formula, symmetry, case, measured, functional, remark, result
Ba3Sr3As4P2, #189, -, -, PBEsol, -, min. optical phonon freq. at Γ (imag. as negative) 71.33 cm⁻¹
ordered Mg0.75Hg0.25O, #25, -, -, PET-OMat-S (machine-learned potential), -, compression modulus 112 GPa
MgAl2SeSTe2, P1, -, -, RS-DDH, -, theoretical min. direct gap 3.047 eV
copper gallium sulfide (CuGaS2), #115, at the lattice parameters of CuGaSe2, "unstrained CuGaS2 (chalcopyrite, I-42d): band gap = 2.43 eV", GW (G0W0 from r2SCAN), -, theoretical bandgap energy 0.5 eV
MgNaAgSnS4, #82, -, -, PBEsol, doubtful, hole conductivity effective mass (directional harmonic mean) 0.754 mₑ
Sr2SnSiGe, Pm, -, -, PBEsol, -, cell volume per atom 27 Å^3/atom
MgAgGaSe2S, #1, -, -, r2SCAN+SOC, doubtful: it includes the strain energy of another functional's geometry, enthalpy of formation -0.9 eV/atom
ordered SrCaMg0.5Cd0.5AsSb, #8, -, -, LDA, -, cell volume per atom 27 Å^3/atom